Computed values

Task: estimate the DFT (PBE) result for U3IrPt2Sn3 (P-62m).
Answer: volume 22.0 Å³/atom

Q: What does r²SCAN+U give for Pb3Cr2(PO4)4 (P21/c)?
A: The volume is 13.4 Å³/atom.
Experiment gives it a volume of 13.24 Å³/atom (293 K, diffraction).